Simulation summary

Formula & Space group & expt. & Method & Volume [Å³/atom] \\
\hline
BiCu$_7$O$_{12}$ & Im$\bar{3}$ & - & DFT (r2SCAN) & 9.6 \\
Zn3Ga3Sn & P63/mmc & - & DFT (r2SCAN) & 18.4 \\
Ni$_3$Co$_2$Sb(PO$_4$)$_6$ & P1 & - & r2SCAN+U & 12.0 \\
La2Ag3AuGa4 & P-4m2 & - & DFT (r2SCAN) & 21.1 \\
SrZn$_2$Si$_2$ & P4/nmm & - & DFT (r2SCAN) & 19.0 \\
Sc4NiRu & P4/mmm & - & DFT (r2SCAN) & 19.6 \\
La2Mo2C3 & C2/m & - & DFT (r2SCAN) & 16.5 \\
La$_2$Mg$_2$Rh$_4$B & I4/mmm & - & DFT (r2SCAN) & 18.0 \\
LiYHfS4 & Imma & - & DFT (r2SCAN) & 23.0 \\
Y$_4$AuO$_7$ & C2/m & - & DFT (r2SCAN) & 13.7 \\
Hf$_2$CoIr & P4/mmm & - & DFT (r2SCAN) & 16.8 \\
C$_{16}$H$_{14}$O$_2$S & P$\bar{1}$ & - & r2SCAN+rVV10 & 9.6 \\
Ni5CoS8 & F-43m & - & DFT (r2SCAN) & 15.1 \\
CuO & I4/m & CuO (C2/c): volume = 10.13 Å³/atom (diffraction) & r2SCAN+U & 11.5 \\
C14H18O7 & P21 & - & r2SCAN+rVV10 & 8.7 \\
Ca3Ni2Cu2Sb4 & P-3m1 & - & DFT (r2SCAN) & 22.8 \\